Simulation summary

PrNi2Sb2 [I4/mmm], at 1.5 GPa by PET-OMat-S (machine-learned potential) (remark: not the ground state) => cell volume per atom 20.2 Å3/atom
HfZrVN3 [P3m1] by r²SCAN+SOC (remark: doubtful) => cell volume per atom 10.8 Å3/atom
ordered MgSi₀.₅Ge₀.₅O₃ [R3], ε_biax = +1.5% in the (0001) plane by MACE-MPA-0+D3(BJ) (machine-learned potential) => cell volume per atom 9.6 Å3/atom
zinc-blende ZnSe, under uniaxial strain of -1% in the [111] direction by DFT-PBE => cell volume per atom 24.2 Å3/atom [measured: unstrained ZnSe (F-43m): volume 22.76 Å³/atom (diffraction)]
ZrO2 [P42/nmc] by DFT-PBE => cell volume per atom 11.6 Å3/atom [measured: volume 11.16 Å³/atom (diffraction)]
MnSeO₄ [Cmcm], spin-restricted by SCAN => cell volume per atom 11.2 Å3/atom [measured: MnSeO4 (Pnma): volume 13.39 Å³/atom (diffraction)]
GaNbSe4 [P2/m] by PBE+D3(BJ) => cell volume per atom 22.1 Å3/atom
3C-SiC [F-43m], -1% biaxial strain in the (001) plane by SCAN => cell volume per atom 10.2 Å3/atom [measured: unstrained SiC (F-43m): volume 10.35 Å³/atom (diffraction)]